Calculated properties

## α-silicon nitride
PBE results
mass density: 3.117 g/cm^3
mean nearest-neighbor separation: 1.739 Å
unit-cell parameter a: 7.809 Å
cell length c: 5.660 Å
avg. NN distance at the Si site (4 neighbors): 1.748 Å
measured: density 3.18 g/cm³ (α, x-ray diffraction), a = 7.766, c = 5.6 Å (alpha)

## WSi2C3 (P3m1)
PBEsol results
mass density: 6.888 g/cm^3
mean nearest-neighbor separation: 1.917 Å
unit-cell parameter a: 3.089 Å
cell length c: 16.10 Å
avg. NN distance at the W site (4 neighbors): 2.035 Å

## Cs3GaP2 (C2/c)
PBE results
mass density: 3.118 g/cm^3
mean nearest-neighbor separation: 2.890 Å
unit-cell parameter a: 13.49 Å
lattice parameter b: 9.791 Å
cell length c: 8.848 Å
angle between the a and c axes of the conventional cell: 104.9 degrees

## RbTe2Se6 (R-3m)
r2SCAN results
mass density: 4.264 g/cm^3
mean nearest-neighbor separation: 2.716 Å
unit-cell parameter a: 9.545 Å
cell length c: 24.12 Å
avg. NN distance at the Rb site (6 neighbors): 3.740 Å

## NiAs-type aluminum arsenide
PBE results
mass density: 4.547 g/cm^3
mean nearest-neighbor separation: 2.651 Å
unit-cell parameter a: 3.791 Å
cell length c: 5.981 Å
min. NN distance for Al: 2.651 Å
measured: AlAs (zincblende, F-43m): density 3.76 g/cm³

## Nb2CSn MAX phase (P63/mmc)
PBE results
mass density: 8.180 g/cm^3
mean nearest-neighbor separation: 2.403 Å
unit-cell parameter a: 3.268 Å
cell length c: 13.89 Å
avg. NN distance at the Nb site (3 neighbors): 2.204 Å
measured: density 8.4 g/cm³, a = 3.247, c = 13.771 Å (293 K, powder X-ray diffraction)

## CdBeSSe (P3m1)
PBE results
mass density: 4.502 g/cm^3
mean nearest-neighbor separation: 2.310 Å
unit-cell parameter a: 3.855 Å
cell length c: 6.663 Å
avg. NN distance at the Be site (4 neighbors): 2.281 Å

## cobalt monogermanide (R-3m)
PBEsol results
mass density: 8.896 g/cm^3
mean nearest-neighbor separation: 2.429 Å
unit-cell parameter a: 2.794 Å
cell length c: 10.90 Å
avg. NN distance at the Ge site (12 neighbors): 2.612 Å
measured: CoGe (Ni3Sn4 type, C2/m): density 8.24 g/cm³ (pycnometric)

## Li2MnO2 (Immm)
PBEsol results
remark: not the ground state
mass density: 3.490 g/cm^3
mean nearest-neighbor separation: 1.931 Å
unit-cell parameter a: 2.794 Å
lattice parameter b: 3.846 Å
cell length c: 8.930 Å
avg. NN distance at the Mn site (4 neighbors): 1.905 Å

## AlGaO3 (R3c)
PBEsol results
mass density: 5.273 g/cm^3
mean nearest-neighbor separation: 1.885 Å
unit-cell parameter a: 4.890 Å
cell length c: 13.20 Å
avg. NN distance at the Al site (6 neighbors): 1.923 Å

## CdZnO2 (P4/mmm)
PBE results
mass density: 7.260 g/cm^3
mean nearest-neighbor separation: 2.285 Å
unit-cell parameter a: 3.240 Å
cell length c: 4.570 Å
avg. NN distance at the Zn site (6 neighbors): 2.289 Å

## Ba2CuWO6 (P4/mmm), P4/mmm order with 33% unlike pairs
PBEsol results
mass density: 7.427 g/cm^3
mean nearest-neighbor separation: 2.084 Å